r2SCAN+SOC gives the (100) surface plane of beta-MoB [Cmcm, #63] (7.8 Å film) a vacuum work function of 4.4 eV. HSE06 predicts that CsScS2 [R3m, #160] has a computed smallest direct gap of 3.339 eV. PBEsol gives La(i) (q = 0) in SrLa3Al8 [Cm, #8] (36-atom cell) a density of states within about 0.4 eV of the Fermi energy of 0.553 states/eV per atom. PBEsol gives GdAgIn [P-62m] an a of 7.674 Å, a unit-cell parameter c of 4.044 Å, a mass per unit volume of 9.178 g/cm³, a mean nearest-neighbor separation of 2.925 Å and a mean separation ⟨d⟩ between gadolinium and its 11 closest neighbors of 3.239 Å. HSE06 gives RbLiZnO2 [C2/m] a computed band gap of 3.8 eV. r2SCAN gives the (001) surface of Ti3Rh [Cmcm] (17.5 Å film) a density of states within about 0.2 eV of the Fermi energy of 0.990 states/eV per atom. r2SCAN predicts that the (110) surface of Sc3ZnN [Cmcm] (12.5 Å film) has a mean nearest-neighbor separation of 2.296 Å, a distance between the top and bottom atomic planes of the slab of 11.48 Å and a minimum nearest-neighbour distance of 2.050 Å. Experiment gives Ni (Fm-3m) a volume of 10.94 Å³/atom (diffraction). PBEsol gives hcp Ni [P6_3/mmc, #194] a V/N of 10 A^3/atom.